rock-salt calcium monotelluride(110) surface (#225), film thickness 6.7 Å
functional: HSE
ionization potential: 4.35 eV

Ca2PbF6(10-10) surface (#164), film thickness 7.0 Å
functional: PBE0@PBE
ionization potential: 8.50 eV

sodium tetrachlorobismuthate, two-dimensional (2D) nanosheet
functional: HSE06@PBE
ionization potential: 8.16 eV

ordered Ba0.5Ca0.5Ga2P2(11-20) surface (#164), film thickness 3.9 Å
functional: GGA-PBE
ionization potential: 3.34 eV

In6TeSe3S2, P substituting for S in a sheet, 1 in 6
functional: GGA-PBEsol
remark: doubtful
ionization potential: 5.80 eV

SnBiSbTe4 (C2/m), sheet, 1 layer
functional: HSE06@PBE
remark: doubtful
ionization potential: 5.05 eV

CuPt-ordered GaAs0.5Sb0.5(11-20) surface (#160), film thickness 8.3 Å
functional: GGA-PBEsol
ionization potential: 4.76 eV

Sb2SeTe2 (R3m), sheet, 2 layers
functional: r²SCAN
remark: doubtful
ionization potential: 5.37 eV

In4GaAlN6(010) surface (#8), film thickness 5.1 Å
functional: GGA-PBEsol
ionization potential: 4.92 eV

BN (P-6m2), sheet, 3 layers
functional: DFT-LDA
ionization potential: 6.04 eV

ordered CuIn0.5Ga0.5O2(10-10) surface (#164), film thickness 13.6 Å
functional: rSCAN
ionization potential: 5.11 eV

rhombohedral moly disulfide, two-dimensional (2D) nanosheet, number of layers: 2
functional: HSE06@PBE
remark: doubtful
ionization potential: 5.54 eV
experimental value: MoS2 (2H monolayer, P63/mmc): ionisation energy = 6.02 eV (monolayer, UPS)